Compound & Symmetry & Theory & Remark & Result & measured \\
\hline
Na$_{6}$FeBr$_{6}$Cl$_{2}$ & Fm$\bar{3}$m, #225 & r2SCAN+U+rVV10 & - & T$_{N}$ 0.80 K; magnetic transition temperature (MFA) 1.9 K; energy width of the spin-wave spectrum 0.44 meV & - \\
GdZnAsO & P4/nmm, #129 & r2SCAN & - & T$_{N}$ 2.1 K & - \\
EuMnBi2 & I4/mmm & r2SCAN+U & - & T$_{N}$ 205 K; magnetic transition temperature (MFA) 643 K & Néel temperature = 315 K (for Mn, roughly, of the Mn moments, by magnetic susceptibility, on a single crystal) \\
Y$_{3}$FeTe & P2$_{1}$/m, #11 & r2SCAN & With all its spins parallel, the crystal lies 28 meV per spin above this order in r2SCAN+rVV10, which is far more than in the model. So its spins don't follow the model, and none of these values can be relied on & T$_{N}$ 361 K; magnetic transition temperature (MFA) 696 K; paramagnetic Curie–Weiss temperature 588 K; energy width of the spin-wave spectrum 518 meV; speed of the fastest magnons 30 km/s & - \\
CoRu$_{2}$Al$_{3}$ & P4/mmm, #123 & r2SCAN & The state that began with all its spins parallel has lost its moments, and lies 16 meV per spin above this order in r2SCAN, which is far less than parallel spins do in the model. So its spins don't follow the model, and none of these values can be relied on & T$_{N}$ 112 K; magnetic transition temperature (MFA) 148 K; paramagnetic Curie–Weiss temperature -126 K; slowest magnon speed 48 km/s & - \\
Cu$_{3}$O$_{3}$F & P$\bar{1}$, #2 & r2SCAN & - & T$_{N}$ 43 K & - \\
YTi & Pbcm, #57 & r2SCAN & The state that began with all its spins parallel has lost its moments, and lies 41 meV per spin above this order in r2SCAN, which is far less than parallel spins do in the model. So its spins don't follow the model, and none of these values can be relied on & T$_{N}$ 368 K; magnetic transition temperature (MFA) 549 K & - \\
Ti$_{2}$PdPt & P4/mmm, #123 & r2SCAN & - & T$_{N}$ 133 K; paramagnetic Curie–Weiss temperature 240 K & - \\